[revPBE] NiPt (R-3m) (remark: doubtful: it includes the strain energy of another functional's geometry): energy of formation = -0.03 eV per atom [experiment: NiPt (P4/mmm): formation enthalpy -19 kJ/mol (298 K, calorimetry)]
[RPBE] Ca3CTe (Pm-3m): energy of formation = -0.55 eV per atom
[DFT (PBEsol)] RuCuTi2 (P4/mmm): energy of formation = -0.39 eV per atom
[MACE-MPA-0 (machine-learned potential)] Ga2Al2N3Sb (Pm): energy of formation = -0.56 eV per atom
[MACE-MPA-0 (machine-learned potential)] CoNi3Si8 (Pmmm): energy of formation = -0.40 eV per atom
[SevenNet-0 (machine-learned potential)] GaSb (Fm-3m): energy of formation = 0.02 eV per atom [experiment: GaSb (F-43m): formation enthalpy -41.86 kJ/mol (298 K)]
[DFT (PBEsol)] Cs4TlF5 (C2/m): energy of formation = -2.72 eV per atom
[DFT (r2SCAN)] MoCrSb4 (P2/m) (remark: doubtful: it includes the strain energy of another functional's geometry): energy of formation = 0.06 eV per atom
[DFT (PBEsol)] Sn5S3Te2 (R-3m): energy of formation = -0.37 eV per atom
[MS2] ScAlO3 (scandium aluminate) (Pm-3m) (remark: doubtful: it includes the strain energy of another functional's geometry): energy of formation = -2.95 eV per atom
[DFT (PBE)] Ba3ZrTi2Se9 (P4mm) (remark: doubtful: it includes the strain energy of another functional's geometry): energy of formation = -1.46 eV per atom
[DFT (PBE)] KMoIn2F6 (Fm-3m): energy of formation = -2.11 eV per atom